Simulation summary

formula  space group  case  functional  theoretical band gap Eg [eV]  measured
Pb₄SnTe₅  I4/mmm  -  DFT (PBE)  0.58  Pb0.8Sn0.2Te (alloy, Fm-3m): band gap 0.21 eV (300 K, p-type, near-surface region, from extrapolation of capacitance curve, electrolyte capacitance-voltage)
Ga₂NAs  P3m1  +1% biaxial strain parallel to (101̄0), zero out-of-plane strain  DFT (PBE)  0.00  -
MnFe₃  P2/m  -  PW91  0.00  -
W₂RuIrO₈  Cmm2  -  revTPSS  0.00  -
HfTe₂  Pa3̄  -  r²SCAN+D3(BJ)  0.00  -
ordered In₀.₃₇₅Al₀.₆₂₅N  Pm  lattice fixed to that of Ga₃Al₅N₈  hybrid DFT (HSE06)  3.47  -
alpha-Si₃N₄  -  ε_[0001] = +0.8%, uniaxial  PBE0@PBE  6.93  unstrained Si3N4 (P31c): optical gap 5.6 eV (powder, diffuse reflectance edge)
LaScAl₂O₆  Imm2  +1.5% isotropic strain within the (010) plane  DFT (r2SCAN)  4.17  -
SnGeSeTe  Pmn2₁  ε_[100] = +1.5%, uniaxial  GW (G₀W₀@PBE)  0.55  -
BiSbSe₃  -  2D sheet, under an in-plane biaxial strain of +1.2%  HSE03  0.91  -
Sr₂Ca₂As₂O  Cmm2  -2% isotropic strain within the (100) plane  PBE0@PBE  2.58  -
3C-SiC  F-43m  +0.5% biaxial strain in the (001) plane  GLLB-SC  2.39  unstrained SiC (3C, F-43m): band gap 2.36 eV (approximate)